At the MACE-MPA-0 (machine-learned potential) level, PbNbNO2 [P4/mmm] (at 12 GPa) shows a volume of 13 Å³ per atom.
At the MS-PBEl level, Sc5CoGa4 [P4/mmm] (-3% biaxial strain in the (001) plane, other dimensions held) shows a magnetic moment of 0.1 μB per atom.
According to HSE06+D3, C22F14 [P21/c] has a theoretical band gap of 1.1 eV. When C22F14 (P21/c) is measured, the band gap is 2.5 eV (film, 10 nm).
According to HSE06 hybrid DFT, Pt10InPb [Pmmm] has a theoretical band gap of 0.0 eV.
At the r2SCAN+D3(BJ) level, C4H5BrN2O [P-1] (at 4 GPa) shows a theoretical smallest direct gap of 3.612 eV.
According to WC, HfTaNbN3 [P3m1] (on the lattice of VTaNbN3) has a density of states within about 0.2 eV of the Fermi level of 0.353 states/eV per atom.
At the HSE06 hybrid DFT level, Cd2Hg2STe3 [P3m1] (+1% biaxial strain in the (0001) plane) shows a volume of 33 Å³ per atom.
According to DFT (PBEsol), D019 Ti3Sn has a density of states within about 0.2 eV of the Fermi level of 1.074 states/eV per atom.
According to BLYP, Tl3Bi3Te5Se [Cm] has a theoretical band gap of 0.6 eV.
According to DFT (PBEsol), Ca3Zn2As4 [C2/m] has an elastic Debye temperature of 322.4 K.
At the DFT (PBEsol) level, Sr3TiFe2O9 [P4/mmm] shows a magnetic moment of 0.4 μB per atom.
At the HSE06 hybrid DFT level, Co3Si [P63/mmc] (+1% uniaxial strain along [0001]) shows a density of states within about 0.2 eV of the Fermi level of 0.483 states/eV per atom, an energy relative to the unstrained cell of 1.383 meV/atom and a uniaxial stress, positive in tension of 4.655 GPa.
According to PET-MAD-S 1.6 (machine-learned potential), Mg2TiSiN4 [Pmn21] (+0.5% biaxial strain in the (001) plane) has an energy relative to the unstrained cell of 0.484 meV/atom and a mean in-plane stress, positive in tension of 1.342 GPa.
At the HSE06 hybrid DFT level, Mg2Si [Pnma] (at 4 GPa) shows a density of states within about 0.4 eV of the Fermi level of 0.122 states/eV per atom.
According to DFT (PBEsol), ZrTi7Au2Ag2 [I4mm] (+2.25% biaxial strain in the (001) plane) has a volume of 17 Å³ per atom.
According to r2SCAN meta-GGA, Nb2NiPt [P2/m] (-0.75% biaxial strain in the (001) plane) has a density of states within about 0.2 eV of the Fermi level of 0.938 states/eV per atom, an energy relative to the unstrained cell of 2.294 meV/atom and a mean in-plane stress, positive in tension of -3.035 GPa.
According to HSE06 hybrid DFT, Yb4SiSe3 [P2/c] (remark: doubtful: it includes the strain energy of another functional's geometry) has a formation energy of -1.5 eV per atom.
At the BLYP level, Co2PdNi6 [C2/m] shows a magnetic moment of 0.8 μB per atom.
According to PBEsol+D3(BJ), alpha-cristobalite GeO2 [P41212] (-1.6% uniaxial strain along [110]) has an electron effective mass of 0.41 electron masses.
At the HSE12s level, Ti2VMo2 [R-3m] (at 6 GPa) shows a theoretical band gap of 0.0 eV.
According to PET-OMat-S (machine-learned potential), Fe3Zn2Sn [P-3m1] has an elastic constant C11 of 140.7 GPa, an elastic constant C12 of 46.01 GPa, an elastic constant C13 of 10.45 GPa, an elastic constant C33 of 124.1 GPa and an elastic constant C44 of 1.55 GPa.
According to r2SCAN+D3(BJ), WHfS2Te2 [P-3m1] (-0.5% biaxial strain in the (0001) plane) has a density of states within about 0.4 eV of the Fermi level of 0.440 states/eV per atom, an energy relative to the unstrained cell of 0.812 meV/atom and a mean in-plane stress, positive in tension of -1.041 GPa.
At the r2SCAN meta-GGA level, niccolite (NiAs) (+1.5% biaxial strain in the (10-10) plane) shows a density of states within about 0.2 eV of the Fermi level of 0.504 states/eV per atom, a mean Fermi velocity of 6.013 10⁵ m/s, an energy relative to the unstrained cell of 3.897 meV/atom and a mean in-plane stress, positive in tension of 2.859 GPa.
At the r2SCAN meta-GGA level, H4MnAs3NS6 [R3] (+1.5% biaxial strain in the (0001) plane) shows a volume of 19 Å³ per atom. As measured, unstrained H4MnAs3NS6 (R3) has a volume of 17.63 Å³/atom (93 K, diffraction).
At the DFT (PBEsol) level, rock salt UAs shows an energy relative to the Pm-3m structure of -104.7 meV/atom and a Poisson's ratio (Hill average) of 0.334.
At the SCAN level, AgCu7 [P-6m2] (at 9 GPa) shows a density of states within about 0.2 eV of the Fermi level of 0.299 states/eV per atom.
At the r2SCAN+D3(BJ) level, AuS2TaO7 [Cmcm] shows a median energy of the optical transitions of 7.466 eV.
At the HSE06 hybrid DFT level, In3Ga4P3Sb4 [R3m] (at 4 GPa) (remark: doubtful: the run may have ended in a false, metastable or unconverged electronic or spin state) shows a theoretical band gap of 0.0 eV.
According to HSE06 hybrid DFT, CsRb2RhO4 [I-4m2] has a lattice constant a of 6.600 Å, a lattice constant c of 7.771 Å, a density of 4.618 g/cm³, a mean distance to the nearest neighbour of 2.271 Å, a shortest distance from O to its first shell of neighbours of 1.837 Å and a longest distance from O to its first shell of neighbours of 1.837 Å.
According to GFN1-xTB (tight binding), Ge2SiC [R-3m] (at 0.5 GPa) has a density of states within about 0.2 eV of the Fermi level of 0.511 states/eV per atom.
According to DFT (PBEsol), Li2UO4 [Cmmm] has a theoretical band gap of 1.9 eV.
At the r2SCAN meta-GGA level, Hf2TiIrO8 [C2/m] (-3% biaxial strain in the (001) plane) shows a longest distance from Ir to its first shell of neighbours of 2.035 Å and a strain normal to the (001) plane of 3.941 %.